Calculated properties

| Formula | Symmetry | System | Functional | Remark | Result | lab value |
|---|---|---|---|---|---|---|
| 3R graphite (C) | - | free-standing 2D crystal, 2-layer stack | MS2 | doubtful | work function 4.07 eV | C (P63/mmc): work function 4.8 eV (film, 7 layers, Kelvin probe force microscopy in ultra-high vacuum) |
| cubic Ir$_2$P | #225 | - | rev-vdW-DF2 | - | density of states within about 0.2 eV of the Fermi level 0.303 states/eV per atom; mean Fermi velocity 9.815 10⁵ m/s | - |
| SnC | R3m | B substituting for C (site 2 of 5), 5% B | GGA-PBE | doubtful | net spin moment of the cell 0.481 μB; largest spin moment on one atom 0.082 μB | - |
| MoSSe | - | Cl$_{Se}$ in a sheet, 12.5% Cl substitution | r²SCAN | - | net spin moment of the cell 1 μB; largest spin moment on one atom 0.687 μB | - |
| monoclinic In$_2$Ge$_2$O$_7$ | - | (1 1 0) face, 5.3 Å thick film | HSE06@PBE | doubtful: the step to a band edge, which was taken from another method's bands, may not hold here | calculated band gap 3.21 eV | bulk In2Ge2O7 (C2/m): band gap 4.43 eV |
| TiSnS2Se2 | P3m1 | - | LDA | - | calculated gap between filled and empty levels 0.071 eV | - |
| orthorhombic ordered Mg$_{0.75}$Zn$_{0.25}$S | #65 | - | PBEsol+D3 | - | calculated band gap 1.20 eV | - |
| LuNi2B2C | I4/mmm | (100) surface, 3.4 Å film | r²SCAN | - | work function 4.60 eV | - |
| hexagonal InTe | #194 | free-standing 2D crystal, 1L | PBEsol+D3 | - | ionization energy 5.26 eV | - |
| trigonal In$_3$PAsSb | #156 | (11$\bar{2}$0) face, 4.4 Å thick film | GGA-PBEsol | - | surface energy 0.41 J/m² | - |
| m-HfO$_2$ | - | - | PBE0@PBE | - | calculated smallest direct gap 6.647 eV | smallest direct gap 5.61 eV (monoclinic, powder, 300 K, diffuse reflectance) |
| Mg2GeSiN4 | Pc | S substituting for N (site 3 of 4), 1 in 16 | GGA-PBE | - | net spin moment of the cell 0.999 μB; largest spin moment on one atom 0.210 μB | - |
| orthorhombic Fe$_2$Cu$_4$PtNi | #38 | - | EAM (force field) | - | bulk modulus 139 GPa | - |
| GeSi5N8 | I-4 | neutral H interstitial, 56-atom cell, from the pure elements | r2SCAN+D3(BJ)-ATM | doubtful: a missing or small moment may come from starting with too little spin, or none | formation energy 3.34 eV | - |
| monoclinic MgCdZnCuO$_4$ | #6 | - | SevenNet-l3i5 (machine-learned potential) | - | formation energy -1.31 eV per atom | - |
| delta-AuSn | #194 | Pb$_{Sn}$, 1 out of 16 | TPSS | doubtful: it includes the strain energy of another functional's geometry | substitution energy 0.30 eV | - |
| CsCl-type TlI | - | (1 1 0) face, 11.9 Å thick film | LDA | - | electron affinity 4.04 eV | TlI (Cmcm): electron affinity 3 eV |
| rhombohedral RuCuAl$_4$ | #166 | (11$\bar{2}$0) face, 6.1 Å thick film | PET-OMat-S (machine-learned potential) | - | surface energy 1.30 J/m² | - |
| trigonal CrCl$_3$ | #153 | - | rev-vdW-DF2 | - | lattice constant a 5.941 Å; lattice constant c 18.49 Å; density 2.791 g/cm³; mean distance to the nearest neighbour 2.340 Å; mean spacing of the layers 6.163 Å | a = 6, c = 17.3 Å (hexagonal CrCl3 type); CrCl3 (hexagonal): density 2.87 g/cm³ (298 K) |
| SrSi2 | I41/amd | (110) surface, 6.1 Å film | LDA | - | mean distance to the nearest neighbour 2.576 Å; distance between the film's outermost nuclei 4.690 Å; shortest distance between two atoms 2.291 Å | - |
| cubic TaMo | #221 | - | PET-MAD-S 1.6 (machine-learned potential) | - | bulk modulus 183 GPa | - |
| L10 CoNi | #123 | (1 1 0) face, 10.3 Å thick film | LDA | - | magnetic moment 1.18 μB per atom | - |
| orthorhombic Co$_4$Pt$_3$Pd | #65 | - | EAM (force field) | - | bulk modulus 228 GPa | - |
| orthorhombic W$_3$Re | #71 | - | GGA-PBEsol | - | volume 15.4 Å³ per atom | - |
| trigonal InAl$_5$As$_6$ | #164 | Pb$_{Al}$ (site 2 of 3), 20% Pb substitution | GGA-PBE | - | density of states within about 0.4 eV of the Fermi level 0.369 states/eV per atom | - |
| monoclinic ordered Ga$_{0.4}$Al$_{0.6}$Sb | #5 | (1 0 0) face, 19.4 Å thick film | r2SCAN+rVV10 | - | electron affinity 4.11 eV | - |
| monoclinic Ga$_2$Al$_2$SiO$_8$ | #8 | N$_{O}$ (next to 2 Al and 1 Si), 6.25% N substitution | mBJ | - | net spin moment of the cell 1 μB; largest spin moment on one atom 0.604 μB | - |
| rhombohedral NaLi$_6$Sc | #166 | (10$\bar{1}$0) face, 4.3 Å thick film | GGA-PBEsol | - | surface energy 0.59 J/m² | - |
| trigonal BaNa$_2$S$_2$ | #164 | (11$\bar{2}$0) face, 6.8 Å thick film | HSE06@PBE | - | electron affinity 1.97 eV | - |
| face-centered cubic Au | - | (0 0 1) face, 4.1 Å thick film | GGA-PBEsol | - | work function 5.39 eV | work function 5.47 eV (fcc, single crystal, (001) face) |
| KO3Cl | Pnma | (100) surface, 20.7 Å film | GGA-PBEsol | - | calculated band gap 5.33 eV | bulk KO3Cl (P21/m): band gap 8.0 eV (reflection and photoemission yield spectra) |
| orthorhombic SrTaNO$_2$ | #26 | (0 1 0) face, 23.0 Å thick film | MACE-MPA-0 (machine-learned potential) | - | surface energy 1.40 J/m² | - |